First-principles data

TaHfMoRh (P4mm) / HSE06 / N(E) within ~0.2 eV of EF 0.358 states/eV per atom
Zr3AlC (Pm-3m), on the lattice of Ti3AlC / LAK / N(E) within ~0.2 eV of EF 0.293 states/eV per atom
SrCu2O2 (I41/amd), -2% uniaxial strain along [001] / r2SCAN / a 5.518 Å / c-axis lattice parameter 9.599 Å / mass density 5.608 g/cc / average nearest-neighbor distance 1.940 Å / shortest Sr nearest-neighbour distance 2.406 Å / longest Sr–X distance (X = first-shell neighbor) 2.759 Å; vs experiment: unstrained SrCu2O2 (I41/amd): a = 5.469, c = 9.826 Å (powder), density 5.51 g/cm³ (single crystal, direct density measurement)
Ti3Pt3Pb2Si (P3m1) / PET-OMat-S (machine-learned potential) / C44 52.03 GPa / ν_VRH 0.330 / polycrystalline longitudinal elastic wave velocity vl 4.376 km s⁻¹ / aggregate shear-wave velocity VS 2.206 km s⁻¹ / Debye temperature (elastic) 272.2 K
Li5PS (P4/mmm), +1.6% uniaxial strain along [001] / PBEsol / calculated minimum direct band gap 2.029 eV
ZrTi2GeO8 (I-4) / HSE06 (remark: doubtful: two programs disagree under PBEsol) / c-axis lattice parameter 10.22 Å
RhIr2Mg3 (P4/mmm), on the lattice of RhNi2Mg3 / optB88-vdW / N(E) within ~0.2 eV of EF 0.726 states/eV per atom
CsGaS2 (I4/mcm) / r2SCAN / volume per atom 28 Å3/atom; vs experiment: CsGaS2 (C2/c): volume 30.83 Å³/atom (diffraction)
In3GaB2Sb6 (P3m1) / PET-OMat-S+D3(BJ) (machine-learned potential) (remark: without LO-TO splitting) / highest phonon wavenumber at q = 0 (without LO–TO splitting) 557 cm-1
LaScGa2 (Fm-3m) / TPSS / N(E) within ~0.2 eV of EF 0.523 states/eV per atom / mean Fermi speed 4.411 10⁵ m/s
BaSrF2Br2 (P4mm) / LDA (remark: doubtful: it includes the strain energy of another functional's geometry) / enthalpy of formation -3.4 eV per atom
Cd2ZnTe3 (P3m1), -0.5% biaxial strain in the (0001) plane / B3LYP / calculated Eg 1.7 eV